- LaYAg2 (space group P4/mmm): optPBE-vdW theoretical E$_{g}$ 0.00 eV
- GaN (space group P42/mnm), at 12 GPa: GW (G0W0 from HSE06) theoretical E$_{g}$ 4.02 eV; vs lab value: GaN (hexagonal, P63mc) at ambient pressure: band gap 3.44 eV (298 K)
- ScGaAl$_{2}$N$_{4}$ (space group Cm, No. 8), [001] axis strained by -3%, remaining dimensions unchanged: DFT (PBEsol) theoretical E$_{g}$ 3.20 eV
- CuGaSeTe (space group I212121): PBEsol+D3(BJ)+U theoretical E$_{g}$ 0.55 eV; vs lab value: CuGaSeTe (I-42d): band gap 1.4 eV (film, optical transmittance and reflectance)
- RbOsF$_{6}$ (space group R-3m, No. 166): r2SCAN meta-GGA theoretical E$_{g}$ 2.07 eV
- Al$_{3}$P$_{2}$As (space group P6$_{3}$mc, No. 186), at the lattice parameters of Ga$_{3}$P$_{2}$As: RS-DDH theoretical E$_{g}$ 2.43 eV
- Mg2SrBr6 (space group P-62m): DFT (PBEsol) theoretical E$_{g}$ 2.21 eV
- YRuRhAs$_{2}$ (space group I-4m2, No. 119): WC theoretical E$_{g}$ 0.00 eV
- RbNa$_{2}$H$_{3}$ (space group Immm, No. 71), at the lattice parameters of CsNa$_{2}$H$_{3}$: HSE06 hybrid DFT theoretical E$_{g}$ 3.83 eV
- Ti$_{3}$NbN$_{4}$ (space group I4/mmm, No. 139): HSE06 hybrid DFT theoretical E$_{g}$ 0.00 eV
- vacancy-ordered double perovskite cesium tellurium bromide: HSE06 hybrid DFT theoretical E$_{g}$ 2.67 eV; vs lab value: optical gap 2.68 eV (powder, UV-visible absorption)
- CuAgZnSiSTe3 (space group P1), -1.6% biaxial strain in the (001) plane: DFT-LDA theoretical E$_{g}$ 0.15 eV
- SbP$_{3}$O$_{4}$F$_{4}$ (space group P1, No. 1), at the lattice parameters of SbAs$_{3}$O$_{4}$F$_{4}$: rev-vdW-DF2 theoretical E$_{g}$ 3.12 eV
- Ca$_{2}$LaNbO$_{6}$ (space group R3, No. 146), +2% biaxial (0001) strain at constant perpendicular cell length: DFT (PBEsol) theoretical E$_{g}$ 3.74 eV
- TiSi$_{2}$S$_{6}$ (space group P-31m, No. 162): vdW-DF2 theoretical E$_{g}$ 0.00 eV
- CaMg$_{2}$Bi$_{2}$ (space group P-3m1, No. 164), (0001) plane strained biaxially by +1.5%: DFT (PBEsol) theoretical E$_{g}$ 0.31 eV